Within B1WC, AgAlSiTe₄ in I4̄ is found to have a calculated band gap of 1.85 eV. A sheet of ScGeBiTe4 (+1% biaxial strain in its plane) was studied in mTASK, where its hole effective mass (harmonic mean over directions) equals 0.502 m_e. Within MACE-MPA-0 (machine-learned potential), ZrCo₂As₂ in P3̄m1 is found to have a lowest optical phonon frequency at Γ (imaginary shown as negative) of 101.6 cm-1. Zn₂ScPd₃ in P4/mmm was studied in HSE06, where its DOS within ~0.2 eV of EF equals 0.252 states/eV per atom. Within r2SCAN-L, Cs2WBr4I2 in I4/mmm is found to have a calculated band gap of 0.00 eV. Within HSE06, CdZn6Te7 in R3m is found to have a calculated band gap of 1.91 eV. Within rSCAN, brannerite-type ZnV₂O₆ (remark: doubtful: it includes the strain energy of another functional's geometry) is found to have a formation energy per atom of -2.37 eV atom⁻¹. Within rev-vdW-DF2, ZnSe in P63/mmc is found to have a cell volume per atom of 19.2 Å³/atom. Experimentally, ZnSe (F-43m) has a volume of 22.55 Å³/atom (diffraction). LaTiNO₂ in I2₁2₁2₁ (+3% biaxial strain in the (001) plane) was studied in r²SCAN, where its calculated minimum direct band gap equals 1.679 eV. Within HSE06+D3, AtIBr₂ in Cmc2₁ (remark: doubtful: it relaxed to a cell whose proportions differ from the given one's by over 8%) is found to have a calculated minimum direct band gap of 2.753 eV and a hole effective mass (harmonic mean over directions) of 2.870 m_e. Hf₄RuAlC₂ in P6̄m2 was studied in r²SCAN (remark: doubtful), where its cell volume per atom equals 15.8 Å³/atom. Within LDA, BaPdRhGe₂ in F222 (at 1 GPa) is found to have a calculated band gap of 0.00 eV.